First-principles data

- Tm2CdO2Cl4 (space group No. 115): r2SCAN+D4 atomic volume 20.9 Å³/atom
- W2Si3O12 (space group No. 198): DFT (r2SCAN) atomic volume 14.7 Å³/atom
- LiCuMn7Te12 (space group No. 164): DFT (r2SCAN) atomic volume 27.1 Å³/atom
- RbRaYWO6 (space group No. 216): DFT (r2SCAN) atomic volume 14.9 Å³/atom
- Ge4CO6 (space group F-43m): DFT (r2SCAN) atomic volume 15.1 Å³/atom
- Ti4SiN3 (space group P-3m1): DFT (r2SCAN) atomic volume 10.9 Å³/atom
- Mg3Te2I2 (space group No. 164): r2SCAN+rVV10 atomic volume 29.6 Å³/atom
- Ni2O3 (space group Fddd): r2SCAN+U atomic volume 9.9 Å³/atom
- BaAg9 (space group No. 12): DFT (PBEsol) atomic volume 21.4 Å³/atom
- ZnSb2O4 (space group No. 14): r2SCAN+rVV10 atomic volume 15.3 Å³/atom [lab value: ZnSb2O4 (P42/mbc): volume 15.28 Å³/atom (diffraction)]
- ZnIn2Se3 (space group No. 156): DFT (r2SCAN) atomic volume 28.4 Å³/atom
- YHf3N5 (space group No. 63): DFT (r2SCAN) atomic volume 12.5 Å³/atom
- Sr3Ca3HfSn5O18 (space group No. 11): hybrid DFT (HSE06) atomic volume 12.7 Å³/atom
- MnPtRh2O6 (space group No. 146): r2SCAN+U atomic volume 10.9 Å³/atom
- NbO2I (space group No. 40): r2SCAN+rVV10 atomic volume 21.1 Å³/atom
- Sc5SiTe5 (space group No. 12): r2SCAN+rVV10 atomic volume 26.1 Å³/atom